Computed values

| compound | symmetry | system | experiment | method | remark | result |
|---|---|---|---|---|---|---|
| InB2As3 | No. 164 | at 4.5 GPa | - | DFT (r2SCAN) | - | electronic DOS in a window of about ±0.4 eV centered on the Fermi energy 0.339 states/eV per atom |
| MgGeO3 | No. 99 | - | MgGeO3 (Pbca): optical gap 5.68 eV (polycrystal, 295 K, diffuse reflectance) | DFT (r2SCAN) | - | calculated band-gap energy 1.94 eV |
| LaRu3Si2 | P6/mmm | started as P6/mmm | LaRu3Si2 (P63/m): volume 16.55 Å³/atom (diffraction) | DFT (PBEsol) | - | volume per atom 16.4 A^3/atom |
| cubic WO3 | - | ε_biax = -0.75% in the (110) plane | unstrained WO3 (P21/c): volume 13.24 Å³/atom (diffraction) | rVV10 | - | volume per atom 14.1 A^3/atom |
| Ta2VN3 | No. 174 | - | - | PW91 | doubtful | electronic DOS in a window of about ±0.2 eV centered on the Fermi energy 0.202 states/eV per atom |
| fcc Ag | - | at 4.5 GPa | Ag (Fm-3m) at ambient pressure: a = 4.08 Å (photographic X-ray diffraction), density 10.49 g/cm³ (at STP) | DFT (PBEsol) | - | a-axis length 4.005 Å; crystal density 11.15 g/cc; mean nearest-neighbor separation 2.832 Å; minimum distance from Ag to its nearest neighbors 2.832 Å; first-shell Ag bond distance (max.) 2.832 Å; ΔV/V -3.381 % |
| Ba2TiSnO6 | No. 225 | - | - | DFT (PBE) | - | formation energy -2.60 eV/atom |
| CdZnO2 | No. 156 | ε_biax = -0.5% in the (0001) plane | - | DFT (PBEsol) | - | volume per atom 13.9 A^3/atom |